Calculated properties

Crystal & Space group & System & Method & Computed Eg [eV] & lab value \\
\hline
CoGaPtSc & F-43m & (110) surface, thickness t = 8.7 Å & mTASK & 0.0 & - \\
V3Ni2 & I4/mmm & (110) surface, 3.5 Å film & BLYP & 0.0 & - \\
η-N2Ti3 & R-3m & (11-20) surface, thickness t = 4.5 Å & HSE06 & 0.0 & - \\
InNbS2 & - & (11-20) film, approximately 8 Å thick, with Sb on the outermost Nb sites & HSE06 & 0.0 & - \\
Co3IrTe8 & C2/m & sheet, 2 monolayers & r2SCAN & 0.0 & - \\
RhSn2 & Fm-3m & (311) surface, thickness t = 11.4 Å & HSE06 & 0.0 & bulk RhSn2 (C16, I4/mcm): band gap = 0 eV (a metal, no gap) \\
CdS2TeZn2 & P3m1 & (11-20) surface, thickness t = 6.1 Å & HISS & 3.0 & - \\
Al2Hf6N & Fm-3m & (111) surface, thickness t = 5.0 Å & HSE06 & 0.0 & - \\
Cu2S3SiTeZn & Cm & (010) surface, thickness t = 7.5 Å & HSE06 & 2.8 & - \\
Ca2InLaS2Se2 & P2/m & - & HSE06 & 0.4 & - \\
ScAsTe & Pnma & (010) surface, 3.9 Å film & r2SCAN & 0.0 & - \\
Ruddlesden–Popper O7Sr3Ti2 & - & - & GW (G0W0@r2SCAN) & 3.7 & band gap = 3.44 eV (powder, 295 K, diffuse reflectance) \\